Simulation summary

The (111) surface of Ca3Ir4Ge4 (space group I-43m) was studied in r2SCAN meta-GGA, where its surface energy equals 1.4 J/m2.
Within r2SCAN meta-GGA, yttrium gallium nitride (YGa₃N₄) (space group Cm) is found to have a lattice thermal conductivity in its best direction at 300 K by the Boltzmann equation in r2SCAN of 35.34 W/(m K).
Within HSE06 hybrid DFT, MgGa2SiN4 (space group I-42m) is found to have a lattice thermal conductivity in its best direction at 300 K by the Boltzmann equation in HSE06 of 90.14 W/(m K).
intermetallic Mg₃Cu₄Al₂ (space group C2/m) was studied in r2SCAN meta-GGA, where its shear modulus equals 69 GPa and its Young's modulus equals 166 GPa.
Within r²SCAN, for one domain at 0 K, barium strontium zirconium oxide (BaSr₃Zr₄O₁₂) (space group Pm) is found to have a size of the longitudinal piezoelectric coefficient d along c of 1.9 pC/N.
Within DFT (PBEsol), Zr4AlN2 (space group P63/mmc) (remark: the magnetic order is undecided) is found to have a magnetic moment of 0.1 μB/atom.
Within a fit to the RPA's screening (on r²SCAN's bands), Rb2PaF7 (space group C2/c) is found to have an inverse range of the screening of 1.41 Å⁻¹.
Within Boltzmann equation in the hybrid HSE06, magnesium zirconium oxide (MgZr₂O₅) (space group Cmcm) (temperature: 600) is found to have a mean lattice thermal conductivity at 600 K by the Boltzmann equation in HSE06 of 4.65 W/(m K), a lattice thermal conductivity in its worst direction at 600 K by the Boltzmann equation in HSE06 of 4.04 W/(m K), a ratio of the best direction's lattice thermal conductivity to the worst's at 600 K by the Boltzmann equation in HSE06 of 1.25, a mean width of the phonons, as a share of their frequency, at 600 K by the Boltzmann equation in HSE06 of 6.22 % and a share of the lattice thermal conductivity that is tunnelling between modes at 600 K by the Boltzmann equation in HSE06 of 15.23 %.
Within r2SCAN meta-GGA, strontium hafnium nitride (SrHfN₂) (space group P4/nmm) is found to have a density of 7.33 g/cm³ and an energy above competing phases of -93 meV/atom.
Within r2SCAN meta-GGA, Zr3AlC (space group P4/mbm) is found to have a magnetic moment of 0.0 μB/atom.
Cs2NiF6 (space group Fm-3m) was studied in r2SCAN meta-GGA, where its volume equals 20 Å³/atom.
Sn3WO6 (space group C2/c) (gap: HSE06, wavelength: 405, thickness: 500) was studied in HSE06 (with r²SCAN's spin-orbit coupling added), where its theoretical band gap with spin-orbit coupling equals 2.63 eV and its theoretical excess of the least direct gap over the band gap with spin-orbit coupling equals 0.00 eV.
Within r²SCAN+U, BaH₂Ni₃O₁₀V₂ (space group R3̄m) is found to have a shear modulus of 41 GPa and a Young's modulus of 108 GPa.
CuLaOSe (space group P4/nmm) was studied in r2SCAN meta-GGA, where its density equals 6.81 g/cm³, its energy above competing phases equals -41 meV/atom and its cohesive energy equals 5.52 eV/atom.
lithium nickel aluminum oxide (LiNi₃AlO₅) (space group C2/m) was studied in r²SCAN+U, where its shear modulus equals 115 GPa and its Young's modulus equals 288 GPa.
Within ensemble Monte Carlo (on r²SCAN's valleys corrected by HSE06), zinc indium aluminum selenide (Zn₃InAlSe₆) (space group R3) is found to have a fall of the electrons' velocity between the field of its maximum and twice that field of 35 %, a maximum drift velocity of electrons of 1.45 10⁷ cm/s, a field at which electrons reach 90% of their maximum velocity of 32 kV/cm, an electron mobility along the field by Monte Carlo of 530 cm²/(V s), a field at the electrons' peak velocity of 44 kV/cm and a mean energy of electrons at 20 kV/cm of 0.062 eV.
Within r2SCAN meta-GGA, an intermetallic La₃Mg₇Ir₄(112) slab (space group C2/m) is found to have a work function of 3.4 eV.
Within r2SCAN meta-GGA, orthorhombic O₃PrSc is found to have a lattice thermal conductivity in its best direction at 300 K by the Boltzmann equation in r2SCAN of 5.90 W/(m K) and a rise in the lattice thermal conductivity in r2SCAN at 300 K with one isotope of each element of 0.1 %.
The (013) face of titanium rhodium arsenide (TiRhAs) (space group Pnma) was studied in DFT (PBEsol), where its work function equals 4.2 eV.
Within HSE06, with r²SCAN's spin-orbit correction, MgZn3Te4 (space group I-42m) is found to have a theoretical band gap in the photodiode of 2.19 eV.
Within r²SCAN+rVV10, BaP₁₀Si₇ (space group P1) is found to have a volume of 20 Å³/atom.
B₂S₃ (space group P2₁/c) was studied in G0W0 with the Bethe-Salpeter equation (from r²SCAN), where its energy of the lowest direct exciton by G0W0 and the Bethe-Salpeter equation equals 3.22 eV and its theoretical binding energy of the exciton that the optical gap counts equals 0.80 eV.
Within r2SCAN meta-GGA, barium titanium niobium oxide (Ba₃TiNb₄O₁₅) (space group Pc) is found to have a theoretical band gap of 2.9 eV.
Within r2SCAN meta-GGA, a Ni3Sn-type InTi₃(303̄1) slab is found to have a work function of 4.2 eV.
barium lanthanum gallium oxide (BaLaGaO₄) (space group P2₁2₁2₁) was studied in r2SCAN meta-GGA, where its volume equals 15 Å³/atom. Experimentally, BaLaGaO4 (P212121) has a volume of 15.42 Å³/atom (diffraction).
Within r2SCAN meta-GGA, CuPt-ordered AlAs₂Ga is found to have an electronic permittivity of 9.72.
terbium aluminum silicide (TbAl₂Si₂) (space group P3̄m1) was studied in phonons alone in r²SCAN, at 300 K, where its mean free path of electrons at 300 K in r2SCAN, with any correction for spin-orbit coupling equals 11.7 nm and its phonon-limited resistivity at 300 K in r2SCAN, with any correction for spin-orbit coupling equals 15.51 μΩ cm.
titanium gallium nitride (Ti₄GaN₂) (space group Cmcm) was studied in r2SCAN meta-GGA, where its formation energy equals -1.4 eV/atom.
The (010) face of zirconium nickel carbide (Zr₃NiC) (space group Cmcm) (no spin) was studied in r2SCAN meta-GGA, where its surface energy equals 2.0 J/m2.
Within r2SCAN meta-GGA, CsFeSiO4 (space group Pna21) is found to have a bulk modulus of 44 GPa.
Within HSE06 with independent particles, at 589 nm, O₆PbSb₂ (space group P3̄1m) (wavelength: 589) is found to have a refractive index at 589 nm, if that lies below the direct gap, on HSE06's bands of 1.99 and a birefringence at 589 nm, if that lies below the direct gap, on HSE06's bands of 0.000.
hafnium zirconium nitride (Hf₄Zr₃N₈) (space group C2/m) was studied in r2SCAN meta-GGA, where its volume equals 12 Å³/atom.